Computed values

1. ordered Hf$_{0.25}$Zr$_{0.75}$S$_2$ (space group P-4m2, #115): DFT-PBE cell volume per atom 21 Å³/atom
2. Au$_3$InSb (space group P2/m, #10): PET-OMat-S (machine-learned potential) cell volume per atom 23 Å³/atom
3. simple cubic Sn, relaxed from R-3m: DFT-PBEsol cell volume per atom 28 Å³/atom; vs lab value: Sn (I41/amd): volume = 27.05 Å³/atom (diffraction)
4. InGaAl2O6 (space group R3), at 2 GPa: DFT-PBEsol cell volume per atom 10 Å³/atom
5. WPtS$_4$ (space group P-6m2, #187): GFN1-xTB (tight binding) cell volume per atom 17 Å³/atom
6. Cd$_3$S$_2$Se (space group P2/m, #10): PET-OMat-S (machine-learned potential) cell volume per atom 22 Å³/atom
7. NbN (space group P-62m, #189): PET-OMAD-S (machine-learned potential) cell volume per atom 11 Å³/atom; vs lab value: NbN (Fm-3m): volume = 10.57 Å³/atom (diffraction)
8. VNbMo2 (space group P2/m): revPBE cell volume per atom 16 Å³/atom
9. Ag$_3$Cu$_2$NiSn$_2$ (space group Amm2, #38), (010) in-plane biaxial strain of -1.5%: optB88-vdW cell volume per atom 17 Å³/atom
10. WReS$_2$Te$_2$ (space group P-6m2, #187): rev-vdW-DF2 cell volume per atom 22 Å³/atom
11. CoFe (space group P-6m2, #187), uniaxial [0001] strain of +2%: DFT (LDA) (remark: doubtful) cell volume per atom 10 Å³/atom; vs lab value: unstrained CoFe (Pm-3m): volume = 11.66 Å³/atom (diffraction)
12. AlYO$_3$ (space group P3m1, #156), (0001) in-plane biaxial strain of +2%: DFT-PBEsol cell volume per atom 12 Å³/atom; vs lab value: unstrained AlYO3 (P63/mmc): volume = 12.34 Å³/atom (diffraction)
13. ZrTaTi$_2$Si$_4$ (space group Pmmm, #47), at 2 GPa: PET-OMat-S (machine-learned potential) cell volume per atom 16 Å³/atom
14. beta-Sb$_2$Te$_3$: PBE+D3 cell volume per atom 33 Å³/atom; vs lab value: Sb2Te3 (R-3m): volume = 31.97 Å³/atom (302 K, diffraction)
15. SnSi$_2$CGe$_2$ (space group I-4m2, #119): DFT-PBEsol cell volume per atom 19 Å³/atom
16. HfSeS (space group P-3m1, #164), (0001) in-plane biaxial strain of +3%: PET-MAD-S 1.6+D3(BJ) (machine-learned potential) cell volume per atom 25 Å³/atom
17. SnPb$_4$CGe$_4$ (space group R3m, #160): MS2 cell volume per atom 28 Å³/atom
18. WTiO$_4$ (space group Cmmm, #65): PET-OMat-S (machine-learned potential) (remark: doubtful: it relaxed to a cell whose proportions differ from the given one's by over 8%) cell volume per atom 12 Å³/atom
19. AgCuCoSn (space group F-43m, #216), at 10 GPa: SevenNet-0 (machine-learned potential) cell volume per atom 14 Å³/atom
20. RuPd$_2$NiSi$_4$ (space group Pm, #6), uniaxial [100] strain of -1.2%: MACE-MPA-0 (machine-learned potential) cell volume per atom 14 Å³/atom
21. InCoO3 (space group P63/mmc): PW91 cell volume per atom 12 Å³/atom
22. CdPbSe$_2$ (space group P4mm, #99), at 1 GPa: rVV10 cell volume per atom 28 Å³/atom
23. GdPtHgCd (space group F-43m, #216), uniaxial [111] strain of +0.8%: SevenNet-l3i5 (machine-learned potential) cell volume per atom 22 Å³/atom
24. ordered ZnSe$_{0.5}$Te$_{0.5}$ (space group Amm2, #38): DFT-PBE cell volume per atom 24 Å³/atom
25. Sc$_3$In$_2$GaN$_6$ (space group C2/m, #12): DFT (LDA) cell volume per atom 11 Å³/atom
26. PbTiN2 (space group R-3m), at 6 GPa: PET-OMat-S (machine-learned potential) cell volume per atom 13 Å³/atom
27. La$_8$N$_4$S$_3$Se$_3$ (space group Pm, #6): MACE-MPA-0 (machine-learned potential) cell volume per atom 26 Å³/atom
28. Li2TaNbO6 (space group R3), R3 order with 77% unlike pairs: DFT-PBEsol cell volume per atom 11 Å³/atom
29. Zn$_2$GeHfO$_6$ (space group R3, #146), (0001) in-plane biaxial strain of -0.8%: PET-OMat-S+D3(BJ) (machine-learned potential) cell volume per atom 11 Å³/atom
30. ordered InSe$_{0.75}$S$_{0.25}$ (space group P3m1, #156): PBE+D3(BJ) cell volume per atom 29 Å³/atom
31. IrCo$_3$ (space group Pm-3m, #221): PET-OMat-S (machine-learned potential) cell volume per atom 12 Å³/atom
32. Ge$_5$C$_3$ (space group Pm, #6), at 3 GPa: PET-OMat-S (machine-learned potential) cell volume per atom 14 Å³/atom